G₀W₀@r²SCAN, before the exciton gives Al$_2$ZnO$_4$ spinel a theoretical fundamental gap from G0W0 without electron–hole interaction of 7.21 eV.

Our DFT code (r²SCAN) gives InAs grown at 600 °C with anion share 0.55, incorporating 47% GaAs and 10^18.1 zinc atoms per cm³ a log10 p (cm^-3) of 18.05, an acceptor ionization energy of 0.0188 eV and a dopant supersaturation of -0.695 eV.

r2SCAN predicts that monoclinic Na$_3$CsO$_2$ (C2/m, No. 12) has an atomic volume of 19.1 A^3/atom.

PBEsol predicts that orthorhombic NiPrH$_3$ (Cmcm, No. 63) (compare: mixture) (remark: 4f levels left out) has a V$_{PBEsol}$ of 10.31 A^3/atom and a formation energy calculated with the PBEsol functional of -0.475 eV/atom.

G₀W₀@r²SCAN predicts that monoclinic InLuI$_4$ (P2/c, No. 13) has a theoretical QP gap at the G0W0 level of 4.28 eV.

r2SCAN predicts that hexagonal Au$_2$Nb (P6/mmm, No. 191) has an atomic volume of 17.2 A^3/atom. In experiments on it, the volume is 16.89 Å³/atom (diffraction).

PBE electron-phonon scattering with PBE bands corrected to HSE06, in an energy-diffusion equation gives 10 µm of 3C-SiC, doped to 7e15 cm⁻³ an electron drift velocity v$_n$ at electrical breakdown of 1.41 10⁷ cm/s.

r2SCAN predicts that Ru: the Ru(0001) surface with 1 C and 3 O added, structure b85374 has an energy referenced to the starting point of -0.74 eV.

HSE06 predicts that orthorhombic BaCsBr$_3$ (Pnma, No. 62) has a theoretical VBM–CBM gap of 5.88 eV.

r²SCAN+rVV10 predicts that trigonal NiZnF$_6$ (P312, No. 149) has a net magnetic moment μ of 0.00 μB per atom.

Serenity (CCSD(T)-in-PBE projector embedding) gives (CH$_3$)$_2$AsH bound to a mixed Si–Ge dimer on the silicon (100) surface at an applied strain of +2% a binding energy of the undissociated molecule of 1.40 eV, a barrier height for hydrogen transfer of 0.759 eV, an adsorption energy E$_{ads}$ of the dissociated molecule (positive if exothermic) of 2.77 eV and an energy gain from molecular to dissociative adsorption of 1.36 eV.

r2SCAN gives orthorhombic Ni$_4$CoLa (Cmmm, No. 65) a maximum magnetic moment on an individual atom of 1.92 μ_B, a μ$_{0M}$ of 0.44 T, a Fermi-level spin polarization magnitude of 58 % and an energy of the lowest non-ferromagnetic order relative to the ferromagnetic state of 26 meV per magnetic atom.

VASP (PBE+U) predicts that a 4 nm film of Al$_2$Ga$_{15}$In$_{19}$N$_{36}$ doped with strontium has a trap energy E$_T$ − E$_V$ of 0.8068 eV, a log10 of the Shockley–Read–Hall lifetime of -8.91 s and an IQE (1000 A/cm²) of 12.4 %.

PBE predicts that the (10-12) surface of NiAs-type TiSe (P63/mmc) has a WF of 3.79 eV.

PBE gives a tetragonal Cu$_4$CsSe$_3$(001) slab (P4/mmm, No. 123) an E$_{surf}$ of 0.20 J/m².

HSE06 gives rhombohedral RbIO$_3$ (R3m, No. 160) a theoretical VBM–CBM gap of 3.97 eV. As measured, it has an optical gap of 4.0 eV (at an unstated temperature).

B3LYP-D3(BJ) saddle energies with OrbMol vibrations in Eyring rates predicts that HF with trifluoroacetic acid, 200 °C, 10000 Pa (remark: the pressure is the additive's, beside 1,000 Pa of HF) has a proportion of the nitride etch rate attributable to the co-reactant of 0.99, a common logarithm of the nitride etching rate in nanometres per minute of -0.82 and a log₁₀(selectivity for nitride) of 6.00.

r2SCAN gives the (211) surface of V (Im-3m) a WF of 3.93 eV. When V (Im-3m) is measured, the work function is 4.44 eV (contact potential).

PBE predicts that BaLa4InN4 (Cmmm) has an atomic volume of 22.8 A^3/atom.

r2SCAN gives SrTbAl4 (R-3m) a calculated density of 4.54 g/cc, a formation energy with respect to competing phases of 18 meV atom⁻¹ and a total density of states (TDOS) at E$_F$ of 0.41 per eV per atom.

PBE predicts that orthorhombic BaSi (Cmcm, No. 63) has a ΔE$_f$ of -0.45 eV/atom. Measurements on it find a formation enthalpy of -100.2 kJ/mol, or -0.5193 eV/atom (powder, Knudsen effusion vapour pressures).

r2SCAN predicts that the (10-11) surface of WOsB4 (P-6m2) has an E$_{surf}$ of 3.09 J/m².

r2SCAN predicts that B2 ThSe has an atomic volume of 24.6 A^3/atom. Experimentally, ThSe (Fm-3m) has a volume of 25.35 Å³/atom (diffraction).

HSE06 trap levels in a Markov noise model with charge-sheet steps gives isolated zirconium in 2-nm-thick HfO$_2$ atop 1.3-nm-thick SiO$_2$ a log10 RTS noise [µV] of 1.96.